formula & space group & system & method & remark & result & measured \\
\hline
BaSr$_{2}$CaSb$_{2}$O & I4mm & - & PBEsol & - & bulk modulus B 38 GPa & - \\
Rh$_{2}$Cu$_{2}$Zn$_{3}$ (0001) surface & R$\bar{3}$m & t$_{film}$ = 6.0 Å & r2SCAN+SOC & - & calculated band-gap energy 0.00 eV & - \\
BiSb3Te6 & P21/m & (010) surface, 8.5 Å film & HSE06 & - & calculated direct band gap 1.092 eV & bulk BiSb3Te6 (alloy, R-3m): band gap = 0.17 eV (FTIR absorption edge) \\
ScAu$_{4}$Zn$_{3}$ & P4/mmm & - & PBEsol & - & density of states within about 0.4 eV of the Fermi energy 0.357 states/eV per atom & - \\
In5AlAsP3Sb2 & Pm & - & r2SCAN & - & mean P–neighbor distance (4 nearest neighbors) 2.577 angstrom; mean As–neighbor distance (4 nearest neighbors) 2.655 angstrom & - \\
Ni$_{2}$AgCu$_{5}$ (110) surface & Pmm2 & t$_{film}$ = 6.2 Å & r2SCAN+rVV10 & - & density of states within about 0.2 eV of the Fermi energy 0.556 states/eV per atom & - \\
SrH2S2 & P-3m1 & - & rVV10 & - & directionally averaged hole effective mass (harmonic mean) 0.787 m_e & - \\
TaMo$_{2}$WSe$_{8}$ & Pmm2 & - & r2SCAN+rVV10 & - & density of states within about 0.4 eV of the Fermi energy 0.298 states/eV per atom & - \\
Ca$_{3}$MgAg$_{2}$ & P4/mmm & - & PBEsol & without LO-TO splitting & highest phonon wavenumber at q = 0 (without LO–TO splitting) 201 1/cm & - \\
CrNi5Zn4 & P4/mmm & (110) surface, 5.5 Å film & r2SCAN+rVV10 & doubtful: the cells may be in different spin or electronic states, so their differences needn't come from the stated change & E$_{vac}$ − E$_{F}$ 4.64 eV & - \\
Ca$_{3}$Cu$_{2}$O$_{5}$ & Immm & neutral missing copper atom ($\mathrm{V_{Cu}}$), 50-atom supercell, elemental reference states & MACE-MPA-0 (machine-learned potential) & - & E$_{form}$ 1.01 eV & - \\
Cs$_{2}$K$_{2}$OsO$_{4}$ & C2/m & - & PBEsol & - & net spin moment 0.22 μB per atom & - \\
CaY2ZrP4 & P2/m & - & MS-PBEl & - & density of states within about 0.4 eV of the Fermi energy 0.141 states/eV per atom & - \\
Zn$_{3}$S$_{2}$Se & Pm & cadmium substituting for zinc ($\mathrm{Cd_{Zn}}$) (site 4 of 6), 1 in every 12 substituted & r2SCAN & - & unit-cell parameter a 6.758 angstrom; cell parameter along the b axis 3.905 angstrom; c-axis length 9.567 angstrom; average nearest-neighbor distance at the 4-coordinate dopant site 2.512 angstrom; change in cell volume per atom 2.234 % & - \\
TiTa$_{3}$Mn$_{8}$ & P3m1 & neutral missing manganese atom ($\mathrm{V_{Mn}}$) (site 4 of 4), 36-atom supercell, elemental reference states & PBEsol & - & E$_{form}$ 2.57 eV & - \\
Sc$_{4}$AsTe$_{3}$ (100) surface & I4/mmm & t$_{film}$ = 5.7 Å & r2SCAN & - & density of states within about 0.2 eV of the Fermi energy 0.696 states/eV per atom & - \\
NiC$_{2}$N$_{2}$SeS & Cm & - & rev-vdW-DF2 & - & isotropic shear modulus μ (Hill approximation) 12.92 GPa; Hill-averaged Young's modulus 33.37 GPa; highest spin magnetic moment among all atomic sites 1.250 μ_B; ΔH$_{mix}$ relative to NiC$_{2}$N$_{2}$S$_{2}$ (C2/m) and NiC$_{2}$N$_{2}$Se$_{2}$ (C2/m) 1.837 meV atom⁻¹; Poisson's ratio (Voigt–Reuss–Hill average) 0.292 & - \\
Ti$_{10}$ON & P$\bar{1}$ & - & AM05 & doubtful: it includes the strain energy of another functional's geometry & ΔH$_{mix}$ relative to Ti$_{5}$O (C2/c) and Ti$_{5}$N (C2/c) -3.071 meV atom⁻¹ & - \\
Nb$_{4}$Au (100) surface & C2/m & t$_{film}$ = 20.2 Å & LDA & - & calculated band-gap energy 0.00 eV & - \\
manganese pyroarsenate (110) surface & C2/m & t$_{film}$ = 15.7 Å & LDA & not the ground state & surface formation energy 0.63 J/m2 & - \\
Sr$_{2}$NiCu$_{3}$Si$_{2}$ (11$\bar{2}$0) surface & P3m1 & t$_{film}$ = 4.1 Å & HSE06 & - & E$_{vac}$ − E$_{F}$ 3.17 eV & - \\
Mg$_{6}$Ga$_{5}$Al & Immm & neutral missing gallium atom ($\mathrm{V_{Ga}}$) (site 3 of 3), supercell of 36 atoms & HSE12s & - & density of states within about 0.4 eV of the Fermi energy 0.326 states/eV per atom & - \\
TaMoRh3Co3 & P-6m2 & neutral H interstitial, 24-atom cell & HSE12 & doubtful: the result may have an error that comes from the set-up or the analysis & density of states within about 0.4 eV of the Fermi energy 0.266 states/eV per atom & - \\
L21 MnRu$_{2}$Sb & - & - & TM & - & density of states within about 0.4 eV of the Fermi energy 0.559 states/eV per atom; degree of spin polarisation around E$_{F}$ 91.85 %; highest spin magnetic moment among all atomic sites 3.485 μ_B & ordered moment = 4.4 μB (for Mn, neutron diffraction) \\
FrRbMnF$_{6}$ (110) surface & F$\bar{4}$3m & t$_{film}$ = 9.4 Å & PBEsol & - & highest spin magnetic moment among all atomic sites 2.482 μ_B & - \\
Be$_{2}$Zn$_{4}$SSe$_{5}$ & P3m1 & neutral antisite selenium on the sulfur sublattice ($\mathrm{Se_{S}}$), 48-atom supercell, elemental reference states & PBEsol & - & E$_{form}$ 0.44 eV & - \\
ScCu$_{4}$P$_{2}$ & P4$_{2}$/mnm & neutral missing phosphorus atom ($\mathrm{V_{P}}$), supercell of 28 atoms & r2SCAN & - & density of states within about 0.4 eV of the Fermi energy 0.300 states/eV per atom & - \\
Ga2SSeTe & Cc, no. 9 & (010)-oriented surface, d_slab = 10.3 Å & HSE06 & - & electron affinity (EA) 4.07 eV & - \\
HfPd$_{5}$Al & P4/mmm & neutral antisite hafnium on the aluminum sublattice ($\mathrm{Hf_{Al}}$), supercell of 56 atoms & r2SCAN & - & average outward breathing displacement of the defect's nearest neighbours 0.073 angstrom; largest atomic shift in the host crystal 0.077 angstrom & - \\
CaCuAl & I4/mmm & neutral copper self-interstitial ($\mathrm{Cu_{i}}$), supercell of 30 atoms & r2SCAN & - & largest atomic shift in the host crystal 0.216 angstrom & - \\
sodium nickel oxide & P2$_{1}$/c & - & PBEsol & - & atomic volume 9.8 Å^3/atom & NaNiO2 (C2/m): volume = 9.98 Å³/atom (diffraction) \\
Fr$_{2}$AsCl$_{5}$ & I4mm & tellurium substituting for chlorine ($\mathrm{Te_{Cl}}$) (site 2 of 2), 1 in every 20 substituted & N12 & - & total spin magnetic moment of the cell 1 μ_B; highest spin magnetic moment among all atomic sites 0.412 μ_B & - \\